{"formula": "Ag₂SiSSe₂", "sg": "Cmc2₁, orthorhombic", "xc": "r2SCAN meta-GGA", "E_form [eV per atom]": -0.4}
{"formula": "V2Ni3Pd3", "sg": "Pmmm", "case": "1 + 1 superlattice", "xc": "GGA-PBEsol", "E_form [eV per atom]": -0.2}
{"formula": "Sc₄CoZnAlGa", "sg": "R-3m, rhombohedral", "case": "(2,2) superlattice", "xc": "SevenNet-0 (machine-learned potential)", "E_form [eV per atom]": -0.5}
{"formula": "Na4SiGeO6", "sg": "Cm", "case": "1 + 1 superlattice", "xc": "r2SCAN+rVV10", "mean atomic volume [A^3/atom]": 13}
{"formula": "Ti₄CdAu", "sg": "Pmmn, orthorhombic", "case": "(2,2) superlattice", "xc": "HSE06 hybrid DFT", "mean density of states in a window of roughly ±0.4 eV centred on E_F [states/eV per atom]": 0.574}
{"formula": "ZrTiSi", "sg": "P4/nmm, tetragonal", "case": "(1,1) superlattice", "xc": "r2SCAN meta-GGA", "mean density of states in a window of roughly ±0.4 eV centred on E_F [states/eV per atom]": 0.808, "Voigt–Reuss–Hill shear modulus [GPa]": 46.74, "modulus of elasticity (Hill average) [GPa]": 123.8, "elastic stiffness coefficient c11 [GPa]": 137.4, "elastic stiffness coefficient c12 [GPa]": 109.9, "elastic stiffness coefficient c13 [GPa]": 75.05}
{"formula": "Ni₃GaTe₂", "case": "isolated sheet, bilayer, one layer rotated by 180°, Te directly above Te", "xc": "r2SCAN+rVV10", "mean density of states in a window of roughly ±0.2 eV centred on E_F [states/eV per atom]": 0.590, "adhesion energy between the two layers [J m⁻²]": 0.287}
{"formula": "TaRuCoPt", "sg": "Pmmm, orthorhombic", "xc": "r2SCAN meta-GGA", "mean density of states in a window of roughly ±0.4 eV centred on E_F [states/eV per atom]": 0.658}
{"formula": "SrAgBiSe₃", "sg": "P2₁/m, monoclinic", "xc": "WC", "theoretical energy band gap [eV]": 0.7}
{"formula": "Au₂Zn₃Cu₃", "sg": "Pmmn, orthorhombic", "case": "(2,2) superlattice", "xc": "r2SCAN meta-GGA", "E_form [eV per atom]": -0.1}
{"formula": "Ir2SiGeP2", "sg": "Pm", "case": "2 + 2 superlattice", "xc": "r2SCAN meta-GGA", "bulk elastic modulus [GPa]": 194}
{"formula": "ScGaInAlN₄", "sg": "Pm, monoclinic", "case": "(1,1) superlattice", "xc": "LAK", "mean atomic volume [A^3/atom]": 13}
{"formula": "CsRbAgCuTe2", "sg": "P3m1", "case": "1 + 1 superlattice", "xc": "HSE06 hybrid DFT", "theoretical energy band gap [eV]": 1.3}
{"formula": "InSn", "sg": "P-3m1", "case": "4 + 4 superlattice", "xc": "HSE06 hybrid DFT", "mean density of states in a window of roughly ±0.4 eV centred on E_F [states/eV per atom]": 0.464}
{"formula": "Ca₂CdZnS₄", "sg": "Pmm2, orthorhombic", "xc": "GGA-PBEsol", "mean atomic volume [A^3/atom]": 26}
{"formula": "W₂IrPt", "sg": "Pmm2, orthorhombic", "case": "(1,1) superlattice", "xc": "GGA-PBEsol", "mean atomic volume [A^3/atom]": 15}
{"formula": "CsSnClBr₂", "sg": "Amm2, orthorhombic", "xc": "GGA-PBEsol", "remark": "doubtful: the gap is so narrow that the bands may be inverted", "orientationally averaged effective hole mass (harmonic average) [mₑ]": 0.028}
{"formula": "BaLaLuO₂", "sg": "P4/mmm, tetragonal", "case": "(1,1) superlattice", "xc": "SOGGA", "mean atomic volume [A^3/atom]": 29}
{"formula": "Y₆AsPTe₄", "sg": "P2₁/m, monoclinic", "case": "(2,2) superlattice", "xc": "GGA-PBEsol", "mean density of states in a window of roughly ±0.4 eV centred on E_F [states/eV per atom]": 0.477}
{"formula": "TaCoNiAl", "sg": "F-43m, cubic", "case": "(1,1) superlattice", "xc": "RPA@PBEsol", "remark": "doubtful: it includes the strain energy of another functional's geometry", "E_form [eV per atom]": -0.4}
{"formula": "ZrGaSn2", "sg": "I4/mmm", "xc": "rSCAN", "mean density of states in a window of roughly ±0.4 eV centred on E_F [states/eV per atom]": 0.613}
{"formula": "Zr8NiPtGa2", "sg": "P422", "xc": "GGA-PBEsol", "mean atomic volume [A^3/atom]": 19}
{"formula": "delafossite CuAlO₂", "sg": "R-3m, rhombohedral", "xc": "HSE06 hybrid DFT", "remark": "doubtful", "orientationally averaged effective hole mass (harmonic average) [mₑ]": 2.967, "experimental value": "hole mass 0.6 m_e (delafossite 3R, single crystal, in the basal plane, 300 K, ARPES)"}
{"formula": "Po₂Bi₂S", "case": "isolated sheet", "xc": "PET-MAD-S 1.6+D3(BJ) (machine-learned potential)", "E_form [eV per atom]": -0.2}